First-principles data

CuV2O6 (P-1), +0.75% biaxial strain in the (010) plane
functional: GGA-PBEsol
volume: 13 Å³/atom

güggenite (Cu<sub>2</sub>MgO<sub>3</sub>), biaxial ε<sub>∥</sub> = -3%, (001) plane
functional: CHGNet 0.3.0 (machine-learned potential)
volume: 10 Å³/atom
experiment: unstrained Cu2MgO3 (Pmmn): volume 9.94 Å³/atom (diffraction)

10H-silicon carbide (P3m1), -1.2% [0001] uniaxial strain
functional: GGA-PBEsol
energy relative to the unstrained cell: 2.804 meV/atom
uniaxial stress, positive in tension: -6.503 GPa

AlIn<sub>2</sub>N<sub>3</sub> (P-3m1), at 2 GPa
functional: GGA-PBE
remark: doubtful
mean electronic relative permittivity: 8.521
long-wavelength refractive index (mean over directions): 2.919

AlGa<sub>2</sub>P<sub>2</sub>Sb (I-4m2)
functional: HSE06@PBE
calculated smallest direct gap: 1.135 eV

YAl3N4 (P3m1), on the lattice of InAl3N4
functional: GGA-PBEsol
mean distance to the nearest neighbour: 1.908 Å
mean distance from the Y site to its 4 nearest neighbours: 2.144 Å

ZnSiSe3 (R3c), on the lattice of ZnSiS3
functional: GGA-PBE
calculated smallest direct gap: 0.384 eV

anatase-type tin dioxide, biaxial ε<sub>∥</sub> = -1.2%, (001) plane
functional: rigid-ion Morse (force field)
volume: 13 Å³/atom
experiment: unstrained SnO2 (P42/mnm): volume 11.92 Å³/atom (diffraction)

CuFeSeTe (Pmm2)
functional: GGA-PBEsol
density of states within about 0.2 eV of the Fermi level: 0.839 states/eV per atom
mean Fermi velocity: 2.476 10⁵ m/s
spin polarisation near the Fermi level: -29.48 %
largest spin moment on one atom: 2.642 μB

AlGaS3 (C2/m)
functional: GGA-PBEsol
remark: doubtful
hole mass (harmonic mean over directions): 0.845 m_e

AlIn<sub>2</sub>P<sub>2</sub>Sb (Imm2)
functional: revPBE
lowest optical phonon at the zone centre (negative if imaginary): 51.98 cm⁻¹

AlGa<sub>3</sub>InSb<sub>5</sub> (Pm), +3% [001] uniaxial strain
functional: GGA-PBEsol
longest distance from Sb to its first shell of neighbours: 2.853 Å
mean transverse strain: -0.646 %